DFT results

* Y2AsN (R-3m, no. 166): DFT (r2SCAN) cell volume per atom 19.2 Å3/atom
* Li2TiWN4 (Pc, no. 7): DFT (r2SCAN) cell volume per atom 12.2 Å3/atom
* V2Mo2O11 (P-1, no. 2): r²SCAN+U cell volume per atom 13.4 Å3/atom
* ZrCo3Ge2 (C2/m): DFT (r2SCAN) cell volume per atom 13.9 Å3/atom
* tungstia (WO3) (P21/c, no. 14): r²SCAN+U cell volume per atom 13.2 Å3/atom [measured: WO3 (P4/nmm): volume = 13.83 Å³/atom (diffraction)]
* CuBO2 (I-42d): hybrid DFT (HSE06) cell volume per atom 8.0 Å3/atom
* Cs3CuSnTe4 (P212121, no. 19): DFT (r2SCAN) cell volume per atom 42.4 Å3/atom
* MgNbN2 (I41/amd): DFT (r2SCAN) cell volume per atom 10.2 Å3/atom
* Ba3P (R-3m, no. 166): r²SCAN+rVV10 cell volume per atom 53.9 Å3/atom
* CaBeGe (P63/mmc, no. 194): DFT (PBEsol) cell volume per atom 18.8 Å3/atom
* Pb2MnO4 (P-421c, no. 114): r²SCAN+U cell volume per atom 15.3 Å3/atom [measured: volume = 14.98 Å³/atom (diffraction)]
* LaTcO5 (Cc): DFT (r2SCAN) cell volume per atom 15.4 Å3/atom